At the r2SCAN level, SnZrO4 (Cmmm, no. 65) shows an electronic dielectric constant used for the polaron calculation of 4.32, a static dielectric constant used in the polaron calculation of 18.4 and an average LO phonon energy of 78 meV.
At the r²SCAN+rVV10 level, HfGeSe(001) (P4/nmm, no. 129) shows a work function Φ of 4.7 eV.
At the HSE06+D3 level, MgC2S2O6F6 (R-3, no. 148) shows a V/N of 13 A^3/atom.
At the r2SCAN level, SnAg3P7 (P2_1/m, no. 11) shows a modulus of rigidity (G) of 38 GPa and a Young's modulus of 96 GPa.
According to r²SCAN+rVV10, CoMoC2O4N2H8 (P2_1/c, no. 14) has a modulus of rigidity (G) of 12 GPa and a Young's modulus of 30 GPa.
According to r2SCAN, a dilute Ag solute in monoclinic Nb6C5 (C2/m) has a solution energy of Ag relative to its pure element of 3.15 eV, an Ag solution enthalpy at saturation of 3.15 eV and a change in crystal volume on incorporating a single silver impurity of 3.9 Å^3.
According to r²SCAN+rVV10, ZnAs2O4 (P2_1/c, no. 14) has a crystallographic density Dx of 4.70 g/cc, an energy relative to competing phases of -16 meV/atom and a cohesive energy (E_coh) of 4.18 eV atom⁻¹. In experiments on it, the density is 4.62 g/cm³ (leiteite, single crystal).
At the HSE06 level, a neutral sulfur-site vacancy in ordered Hg0.2Cd0.8S (R3m, no. 160) shows a change in net magnetic moment per vacancy of 0.00 μ_B.
At the r2SCAN level, the (213) surface of TaVNi (Amm2) (no spin) shows a surface energy γ of 2.9 J m-2.
At the r2SCAN level, NpCe3O8 (R-3m, no. 166) shows a modulus of rigidity (G) of 76 GPa and a Young's modulus of 201 GPa.
At the HSE06 level, ordered CdTe0.75Se0.25 (I-42m, no. 121) shows a computed bandgap energy of 1.4 eV.
According to r2SCAN, a dilute Mo impurity in Zr4C3 (C2/m, no. 12) has a solution energy of Mo relative to its pure element of 1.03 eV, a Mo solution enthalpy at saturation of 1.12 eV and a change in crystal volume on incorporating a single molybdenum impurity of -6.0 Å^3.
At the r²SCAN+rVV10 level, BiZnCs (P-6m2, no. 187) shows a ΔHf of -0.4 eV atom⁻¹.
At the r2SCAN level, Hf3MgN (Cmcm, no. 63) shows a ΔHf of -0.7 eV atom⁻¹.
At the r2SCAN level, SnRhEr (P-62m, no. 189) shows a V/N of 20 A^3/atom. As measured, it has a volume of 20.32 Å³/atom (diffraction).
At the HSE06 level, SmVO4 (I41/a) shows a ΔHf of -3.1 eV atom⁻¹.
At the HSE06 level, CdCa5O6 (C2/m, no. 12) shows a computed direct band gap of 4.91 eV.
At the r²SCAN+U level, TiMnBa2O6 (R-3m, no. 166) shows a crystallographic density Dx of 6.03 g/cc and an energy relative to competing phases of 26 meV/atom.
At the r2SCAN level, Bi3Sr7O2(110) (I4/mmm, no. 139) shows a surface energy γ of 0.5 J m-2.
At the r2SCAN level, AlGaFe(010) (Pmmm, no. 47) shows a r²SCAN ΔE_ads(F) of -1.221 eV.
According to G₀W₀@r²SCAN, Aurivillius-phase Ta2Bi2CaO9 (Cmc2_1, no. 36) (start: r²SCAN) has a lowest direct QP gap from one-shot GW starting from r2SCAN of 4.74 eV and a r2SCAN-based G0W0 direct–fundamental gap difference of 0.03 eV.
At the r²SCAN+rVV10 level, Ga2Ni3Ca (P6/mmm, no. 191) shows a crystallographic density Dx of 6.72 g/cc, an energy relative to competing phases of 12 meV/atom, a cohesive energy (E_coh) of 4.28 eV atom⁻¹ and a D(EF) of 0.36 per eV per atom.
At the r2SCAN level, CuSmP2 (I4/mmm, no. 139) shows a modulus of rigidity (G) of 70 GPa and a Young's modulus of 173 GPa.
According to the study of doping limits (r²SCAN, against HSE06's band edges), Sr4GeN4 (C2/c, no. 15) has an n-type doping limit (E_CBM − EF) of -0.44 eV and an EF − EV at the p-type doping limit of 0.59 eV.
At the HSE06 level, ordered BaZr0.25Ti0.75O3 (I4mm, no. 107) shows a net spin moment of 0.0 Bohr magnetons per atom.
According to r2SCAN, Zn16Cu7Zr6(110) (Fm-3m, no. 225) has a surface energy γ of 1.7 J m-2.
At the r2SCAN level, FeTa2O6 (P42/mnm) shows a crystallographic density Dx of 8.21 g/cc, an energy relative to competing phases of -16 meV/atom and a cohesive energy (E_coh) of 6.89 eV atom⁻¹. In experiments on it, the density is 7.8 g/cm³ (skogbolite, tetragonal, specific gravity of mineral).
According to r2SCAN, Sn3Mn (P-1, no. 2) has a modulus of rigidity (G) of 17 GPa and a Young's modulus of 45 GPa.
At the RPBE level, CdRe2Ti3(001) (P4/mmm, no. 123) shows an O adsorption energy (RPBE) of -2.13 eV.
According to r2SCAN, ZnO has a crystallographic density Dx of 5.70 g/cc and a cohesive energy (E_coh) of 3.77 eV atom⁻¹. Experiment gives ZnO (P63mc) a density of 5.66 g/cm³ (zincite, 293 K) and a cohesive energy of 3.8 eV per atom (heat of atomization, solid oxide).
At the r2SCAN level, Ta2Bi4O11 (P-1, no. 2) shows a net spin moment of 0.0 Bohr magnetons per atom.
According to r2SCAN, Zn3GaO4 (I-42m) has a net spin moment of 0.0 Bohr magnetons per atom.